Computed values

Calculations on CaMgRb2F6 (Fm-3m) (+1% uniaxial strain along [001]) with PET-OMat-S (machine-learned potential) yield a volume of 16 Å³ per atom. Calculations on FeRbCl₃ (P6₃/mmc) with MACE-MPA-0 (machine-learned potential) yield a volume of 26 Å³ per atom. With rigid-ion Morse (force field), we obtain for ordered Ba₀.₂₅Ca₀.₇₅O (C2/m) (-0.75% biaxial strain in the (010) plane) a volume of 15 Å³ per atom. Calculations on Ti₈CN₇ (Cmmm) with PET-OMat-S (machine-learned potential) yield a volume of 10 Å³ per atom. Calculations on HAlO₂ (Pmn2₁) (at 10 GPa) with DFT (PBE) yield a volume of 7 Å³ per atom. As measured, HAlO2 (Pmn21) at ambient pressure has a volume of 7.05 Å³/atom (diffraction). With PET-MAD-S 1.6 (machine-learned potential), we obtain for LiInO (P4/mmm) (+0.8% biaxial strain in the (110) plane) a volume of 13 Å³ per atom. Calculations on Hf₂PbBaO₆ (Cm) with MACE-MPA-0+D3(BJ) (machine-learned potential) yield a volume of 15 Å³ per atom. With PET-OMat-S (machine-learned potential), we obtain for Ni₆WTa (P6̄m2) (-0.8% biaxial strain in the (0001) plane) a volume of 12 Å³ per atom.